compound & space group & case & method & remark & result & measured \\
\hline
NiAl$_3$ & No. 166 & - & DFT (PBEsol) & - & D(E) averaged from about 0.2 eV below to about 0.2 eV above E$_F$ 0.313 states/eV per atom; mean Fermi velocity ⟨v$_F$⟩ 6.884 10⁵ m/s & - \\
NbRuO$_4$ & No. 65 & +1% (010) biaxial strain, out-of-plane dimension fixed & r2SCAN meta-GGA & doubtful: the average over energy may be far from the value at the Fermi level itself, and can even change the other way & D(E) averaged from about 0.2 eV below to about 0.2 eV above E$_F$ 0.592 states/eV per atom & - \\
PbCdSe2 & P-6m2 & on the lattice of PbZnSe2 & rVV10 & - & D(E) averaged from about 0.2 eV below to about 0.2 eV above E$_F$ 0.422 states/eV per atom & - \\
Ti5Te2Se2 & C2/m & -3.6% biaxial strain in the (100) plane & DFT (PBEsol) & - & D(E) averaged from about 0.2 eV below to about 0.2 eV above E$_F$ 0.687 states/eV per atom; strain energy E$_s$ 22.90 meV per atom; mean in-plane stress σ$_∥$ (positive = tensile) -5.811 GPa & - \\
PbCaZrNbO$_6$ & No. 216 & - & r2SCAN meta-GGA & - & D(E) averaged from about 0.2 eV below to about 0.2 eV above E$_F$ 0.334 states/eV per atom & - \\
LaAg & Pm-3m & - & DFT-LDA & - & D(E) averaged from about 0.2 eV below to about 0.2 eV above E$_F$ 1.077 states/eV per atom; mean Fermi velocity ⟨v$_F$⟩ 4.728 10⁵ m/s & - \\
PtPd$_2$NiSi$_4$ & No. 6 & +1% equibiaxial strain in (001) & DFT (PBE) & - & D(E) averaged from about 0.2 eV below to about 0.2 eV above E$_F$ 0.286 states/eV per atom; strain energy E$_s$ 1.737 meV per atom; mean in-plane stress σ$_∥$ (positive = tensile) 2.144 GPa & - \\
WTaS$_4$ & - & 2D form & revPBE & - & D(E) averaged from about 0.2 eV below to about 0.2 eV above E$_F$ 0.404 states/eV per atom & - \\
SnGePb$_3$ & No. 8 & - & DFT-LDA & - & D(E) averaged from about 0.2 eV below to about 0.2 eV above E$_F$ 0.214 states/eV per atom & - \\
Au$_2$AsCl & No. 160 & - & DFT (PBEsol) & - & D(E) averaged from about 0.2 eV below to about 0.2 eV above E$_F$ 0.312 states/eV per atom; mean Fermi velocity ⟨v$_F$⟩ 5.257 10⁵ m/s & - \\
Pt3Cu & P-6m2 & - & r2SCAN meta-GGA & - & D(E) averaged from about 0.2 eV below to about 0.2 eV above E$_F$ 0.962 states/eV per atom; mean Fermi velocity ⟨v$_F$⟩ 4.940 10⁵ m/s & - \\
AuSn$_8$Sb & No. 21 & pressure: 8 GPa & LAK & - & D(E) averaged from about 0.2 eV below to about 0.2 eV above E$_F$ 0.472 states/eV per atom & - \\
Mn$_6$AgZnN$_2$ & No. 123 & - & RPBE & - & D(E) averaged from about 0.2 eV below to about 0.2 eV above E$_F$ 0.747 states/eV per atom; spin polarization near E$_F$ -12.36 %; largest local magnetic moment (spin contribution) 3.059 Bohr magnetons & - \\
MnSn$_3$Te$_4$ & No. 221 & - & DFT (PBE) & not the ground state; doubtful & D(E) averaged from about 0.2 eV below to about 0.2 eV above E$_F$ 0.031 states/eV per atom; spin polarization near E$_F$ 41.54 % & - \\
AgPd$_2$Sn & No. 216 & - & DFT (PBE) & - & D(E) averaged from about 0.2 eV below to about 0.2 eV above E$_F$ 0.411 states/eV per atom; mean Fermi velocity ⟨v$_F$⟩ 8.896 10⁵ m/s & - \\
TaWCN & Pmm2 & +3% uniaxial strain along [001] & PBE+SOC & - & D(E) averaged from about 0.2 eV below to about 0.2 eV above E$_F$ 0.102 states/eV per atom & - \\
Zn3Ge2 & P4/mbm & on the lattice of Hf3Ge2 & r2SCAN meta-GGA & doubtful & D(E) averaged from about 0.2 eV below to about 0.2 eV above E$_F$ 0.436 states/eV per atom & - \\
Pd$_2$AgBi & No. 225 & - & SCAN & - & D(E) averaged from about 0.2 eV below to about 0.2 eV above E$_F$ 0.338 states/eV per atom; mean Fermi velocity ⟨v$_F$⟩ 8.364 10⁵ m/s & - \\
TaNbC$_2$ & No. 187 & -2.4% equibiaxial strain in (0001) & DFT-LDA & - & D(E) averaged from about 0.2 eV below to about 0.2 eV above E$_F$ 0.722 states/eV per atom; mean Fermi velocity ⟨v$_F$⟩ 3.792 10⁵ m/s; strain energy E$_s$ 27.13 meV per atom; mean in-plane stress σ$_∥$ (positive = tensile) -16.75 GPa & - \\
VTiSi$_2$ & No. 65 & uniaxially strained by +1.5% along [001] & MS2 & - & D(E) averaged from about 0.2 eV below to about 0.2 eV above E$_F$ 0.612 states/eV per atom; strain energy E$_s$ 1.920 meV per atom; axial stress under uniaxial loading (tensile positive) 2.666 GPa & - \\
MAX-phase Zr$_2$InN & - & - & DFT (PBEsol) & - & D(E) averaged from about 0.2 eV below to about 0.2 eV above E$_F$ 0.395 states/eV per atom & - \\
HfTi$_3$Si$_4$ & No. 6 & +0.5% equibiaxial strain in (001) & DFT (PBE) & - & D(E) averaged from about 0.2 eV below to about 0.2 eV above E$_F$ 0.284 states/eV per atom & - \\
PdCo & No. 156 & - & r2SCAN meta-GGA & - & D(E) averaged from about 0.2 eV below to about 0.2 eV above E$_F$ 0.804 states/eV per atom; mean Fermi velocity ⟨v$_F$⟩ 3.733 10⁵ m/s; spin polarization near E$_F$ -63.62 %; largest local magnetic moment (spin contribution) 2.047 Bohr magnetons & PdCo (alloy, Fm-3m): ordered moment = 2 μB (for Co, neutron diffuse scattering) \\
CdGeAs2 & R3m & at 12 GPa & TPSS & - & D(E) averaged from about 0.2 eV below to about 0.2 eV above E$_F$ 0.267 states/eV per atom; mean Fermi velocity ⟨v$_F$⟩ 4.704 10⁵ m/s & - \\